Mg3La3Pt2Pd in P-62m, no. 189 by HSE06 hybrid DFT (remark: doubtful: it includes the strain energy of another functional's geometry) → ΔE_f -0.93 eV per atom
Ga3B5N6Sb2 in Pm, no. 6 by HSE06 hybrid DFT (remark: doubtful: it includes the strain energy of another functional's geometry) → ΔE_f 0.00 eV per atom
Zr3Pt2S7Se3 in P3m1 by DFT-LDA (remark: doubtful: it includes the strain energy of another functional's geometry) → ΔE_f -1.12 eV per atom
PuAl3 in Pm-3m by DFT (PBEsol) (remark: not the ground state) → ΔE_f -0.34 eV per atom [experiment: PuAl3 (9-layer polytype, R-3m): formation enthalpy -180.7 kJ/mol (solution calorimetry)]
Rh2AlInO8 in P-1, no. 2 by r2SCAN meta-GGA → ΔE_f -1.46 eV per atom
Rh4NiCu5 in P3m1, no. 156 by HSE06 hybrid DFT (remark: doubtful: it includes the strain energy of another functional's geometry) → ΔE_f 0.03 eV per atom
In5AlP4Sb2 in P3m1, no. 156 by HSE06 hybrid DFT (remark: doubtful: it includes the strain energy of another functional's geometry) → ΔE_f -0.27 eV per atom
C4F4S3 in P-1, no. 2 by HSE06+D3(BJ) (remark: doubtful: the cell isn't fully relaxed) → ΔE_f -0.50 eV per atom
Sn5OTe4 in R-3m by MACE-MPA-0 (machine-learned potential) → ΔE_f -0.36 eV per atom
KMg4Bi3 in P4/mmm by HSE06 hybrid DFT (remark: doubtful: it includes the strain energy of another functional's geometry) → ΔE_f -0.44 eV per atom
KZn4P3 in R-3m, no. 166 by r2SCAN meta-GGA → ΔE_f -0.40 eV per atom
Cu4MnTe4 in I-42m by DFT-LDA (remark: doubtful: it includes the strain energy of another functional's geometry) → ΔE_f 0.18 eV per atom
BaYLiTe3 in P21/m, no. 11 by DFT-LDA (remark: doubtful: it includes the strain energy of another functional's geometry) → ΔE_f -1.48 eV per atom
Os2CoGe in F-43m, no. 216 by RPA@PBEsol (remark: doubtful: it includes the strain energy of another functional's geometry) → ΔE_f 0.47 eV per atom
V2CoGa in Ama2 by r2SCAN meta-GGA → ΔE_f -0.20 eV per atom
VTiNbS6 in R3, no. 146 by r²SCAN+D3(BJ) (remark: doubtful: it includes the strain energy of another functional's geometry) → ΔE_f -1.32 eV per atom
Pd5SnPb in P4/mmm by DFT (PBEsol) → ΔE_f -0.38 eV per atom
KAgC2 in P42/mmc, no. 131 by PET-MAD-S 1.6 (machine-learned potential) → ΔE_f 0.30 eV per atom
Li2MoO4 in Fd-3m, no. 227 by RPA@r²SCAN → ΔE_f -2.20 eV per atom [experiment: Li2MoO4 (R-3): formation enthalpy -1520 kJ/mol (298.15 K, National Bureau of Standards evaluation of thermochemical measurements)]
ZrPo in P63/mmc, no. 194 by HSE06 hybrid DFT → ΔE_f -0.41 eV per atom
LaY4ScO9 in Cm, no. 8 by MACE-MPA-0 (machine-learned potential) → ΔE_f -3.60 eV per atom
Ca4Hf3TiO11 in Pm, no. 6 by r²SCAN+rVV10 (remark: doubtful: it includes the strain energy of another functional's geometry) → ΔE_f -3.46 eV per atom
BaSr4Ca4 in I4/mmm, no. 139 by TM (remark: doubtful: it includes the strain energy of another functional's geometry) → ΔE_f 0.02 eV per atom
TaNiGa2 in P4/mmm, no. 123 by RPA@r²SCAN → ΔE_f -0.29 eV per atom
Ti2InAl in P4/mmm, no. 123 by DFT-LDA → ΔE_f -0.36 eV per atom
CaLaIrAu in Amm2 by vdW-DF-cx → ΔE_f -0.65 eV per atom
VO2 in Fm-3m, no. 225 by r2SCAN meta-GGA → ΔE_f -2.35 eV per atom [experiment: VO2 (II): formation enthalpy -721 kJ/mol (298 K)]
BaMg2Ni3 in P4/mmm, no. 123 by PET-OMat-S (machine-learned potential) → ΔE_f 0.10 eV per atom
Ni2In-type CaH2 in P63/mmc, no. 194, input structure in space group P63/mmc by RPA@r²SCAN → ΔE_f -0.56 eV per atom [experiment: CaH2 (Pnma): formation enthalpy -186.2 kJ/mol, or -0.6433 eV/atom (298 K)]
Cd6HgSe7 in R3m, no. 160 by PET-OMAD-S+D3(BJ) (machine-learned potential) → ΔE_f -0.43 eV per atom
HfFe4Pd in F-43m by RPA@PBEsol (remark: doubtful: it includes the strain energy of another functional's geometry) → ΔE_f -0.20 eV per atom
Mn2Ga2S5 in P-3m1, no. 164, ferromagnetic order by rev-vdW-DF2 → ΔE_f -0.68 eV per atom